Computed values

Task: estimate the LC-ωPBE result for ZnAs2 [P21/c, #14] (single point on the r2SCAN geometry).
Answer: theoretical least direct gap 5.12 eV
When ZnAs2 (P21/c) is measured, the band gap is 0.92 eV.

Q: What does r2SCAN0 give for chalcopyrite CuGaSe2 (single point on the r2SCAN geometry)?
A: The theoretical least direct gap is 2.24 eV.
Experiment gives CuGaSe2 (I-42d) a band gap of 1.6 eV.

Q: What does HSEsol give for NaLiHSiB3O8 [P21/c]?
A: The theoretical least direct gap is 7.16 eV.

Q: What does AM05 give for BaMgF4 [Cmc21, #36]?
A: The theoretical least direct gap is 7.12 eV.
Measurements on it find an optical gap of 9.5 eV (absorption onset from transmission and excitation spectra).

Q: What does rVV10 give for K3Ta2AsSe11 [Cc, #9]?
A: The theoretical least direct gap is 1.10 eV.

Task: estimate the HISS result for chalcopyrite AgAlTe2 (using the r2SCAN-rVV10 relaxed structure).
Answer: theoretical least direct gap 2.52 eV
In experiments on it, the band gap is 2.27 eV.

Q: What does QSGW with the vertex give for cubic double perovskite Ba2ZnWO6 (single point on the r2SCAN geometry)?
A: The theoretical least direct gap is 5.51 eV.

Q: What does DFT-r2SCAN give for Na2SO3 [P-3, #147]?
A: The theoretical least direct gap is 5.67 eV.